Computed values

We ran GGA-PBEsol on Ga-site Sn in Au-Ga compound AuGa$_2$ (I4/mmm) (-1% (001) epitaxial strain, dopant fraction 1/16) and found that its DOS within ~0.4 eV of E$_F$ is 0.287 states/eV per atom.

When the neutral S vacancy (next to 1 Mo and 2 V) in a sheet of MoVS$_4$ (molybdenum vanadium sulfide) (36 atoms per supercell) is calculated with r²SCAN, the thickness t measured between outermost atomic centres is 3.115 Å, the average displacement of first-nearest-neighbor atoms away from the defect site is 0.191 Å and the largest displacement magnitude among host-lattice atoms is 0.517 Å.

When AgTeF6 (Fm-3m) is calculated with GGA-PBEsol, the heat of formation is -1.8 eV per atom.

When the Ag-Ir-Cu compound AgIr$_2$Cu$_{21}$ (P2/m) is calculated with HSE06, the calculated energy band gap is 0.0 eV.

When the (010) surface of AuAlS2 (P2/c) (3.5 Å film) is calculated with HSE03, the ionisation energy is 5.8 eV.

We ran HSEsol on the (001) surface plane of Zr-Zn-In compound Zr$_6$Zn$_5$In (Immm) (19.6 Å thick film) and found that its DOS within ~0.2 eV of E$_F$ is 0.570 states/eV per atom.

When a neutral Sc-on-Ir antisite (site 1 of 2) in Sc5Ir4Ga (P4/mmm) (40-atom cell, from the pure elements) is calculated with PET-OMat-S+D3(BJ) (machine-learned potential), the defect formation energy is 2.5 eV.

When Rb$_2$MgFeH$_6$ (rubidium magnesium iron hydride) (P$\bar{3}$m1) is calculated with MACE-MPA-0+D3(BJ) (machine-learned potential), the stiffness matrix element C44 is 3.48 GPa, the ν$_H$ is 0.320, the longitudinal sound velocity v$_l$ (polycrystalline) is 3.696 km s⁻¹, the transverse elastic wave velocity in the polycrystal is 1.903 km s⁻¹ and the Θ$_D$ (elastic) is 263.6 K.

When a neutral Ag-on-Al antisite in AgAuAl$_2$O$_4$ (silver gold aluminum oxide) (P$\bar{6}$m2) (32 atoms per supercell) is calculated with SOGGA, the calculated maximum gap around the Fermi energy is 0.362 eV and the calculated energy separation between the highest filled and lowest empty states is 0.000 eV.

When the (010) surface plane of HgCd$_4$S$_4$Se (Cm) (4.2 Å thick film) is calculated with GGA-PBEsol, the conduction band minimum below the vacuum level is 4.0 eV.

We ran GW (G0W0@HSE06) on a neutral Ga-on-In antisite (site 2 of 2) in In$_2$GaAl$_3$Sb$_6$ (indium gallium aluminum antimonide) (P1) (36 atoms per supercell) and found that its calculated maximum gap around the Fermi energy is 1.295 eV and its calculated energy separation between the highest filled and lowest empty states is 1.295 eV.

In experiments on undoped LuVO4 (I41/amd), the band gap is 3.79 eV (normal-incidence reflectance maximum). When Lu-site Bi in scheelite-type lutetium orthovanadate (I4$_1$/a) (site fraction 1/8) is calculated with HISS, the calculated maximum gap around the Fermi energy is 4.420 eV and the calculated energy separation between the highest filled and lowest empty states is 4.420 eV.